KAlRu2O6 (Imm2) (+0.5% biaxial strain in the (001) plane) was studied in GGA-PBEsol, where its energy relative to the unstrained cell equals 0.416 meV/atom and its mean in-plane stress, positive in tension equals 1.439 GPa.
Within LDA, Ru3Co5 (Pmm2) (+1.5% biaxial strain in the (010) plane) is found to have a theoretical band gap of 0.00 eV.
Within PET-MAD-S 1.6 (machine-learned potential), SnGe3O8 (Cmmm) (-1.5% uniaxial strain along [001]) is found to have a volume of 9.9 Å³/atom.
Within r²SCAN, Cu2ZnGeTe4 (I-42m) (-0.5% biaxial strain in the (001) plane) is found to have a lattice constant a of 5.995 Å, a lattice constant c of 12.05 Å, a density of 5.945 g/cm³, a mean distance to the nearest neighbour of 2.576 Å, a shortest distance from Zn to its first shell of neighbours of 2.662 Å and a longest distance from Zn to its first shell of neighbours of 2.662 Å. As measured, unstrained Cu2ZnGeTe4 (I-42m) has a = 5.954 Å (reported as stannite, Cu/Zn disorder likely, X-ray diffraction). As measured, unstrained Cu2ZnGeTe4 (stannite, I-42m) has a density of 6.067 g/cm³ (300 K, X-ray).
Within PET-OMAD-S (machine-learned potential), ZnHgAsBr (R3m) is found to have an energy of formation of -0.26 eV/atom.
Within GGA-PBEsol, SiGe7 (P-43m) (+1.6% biaxial strain in the (111) plane) (remark: without LO-TO splitting) is found to have a top optical phonon of 375 cm-1.
Within r²SCAN, CuAuSn (I4/mmm) (remark: doubtful: it includes the strain energy of another functional's geometry) is found to have an energy of formation of -0.07 eV/atom.
Within GGA-PBE, Cd$_3$In$_2$SiO$_8$ (Cm) (+2% biaxial strain in the (100) plane) is found to have an energy relative to the unstrained cell of 4.483 meV/atom and a mean in-plane stress, positive in tension of 2.703 GPa.
WMoS2Se2 (Pm) (+2% biaxial strain in the (001) plane, other dimensions held) was studied in HSE (remark: doubtful: it includes the strain energy of another functional's geometry), where its energy relative to the unstrained cell equals 6.119 meV/atom.
Within HSE06@PBE, Hf$_4$S$_7$Se (P3m1) is found to have a theoretical band gap of 1.58 eV.
Within LDA, MgCdS10 (C2/m) (remark: doubtful: it includes the strain energy of another functional's geometry) is found to have an energy of formation of -0.20 eV/atom.
Within GGA-PBEsol, wurtzite InSb (P63mc) (remark: without LO-TO splitting) is found to have a top optical phonon of 175 cm-1. In experiments on InSb (zincblende, F-43m), the highest zone-centre phonon is 179.6 cm⁻¹ (300 K, polarized micro-Raman).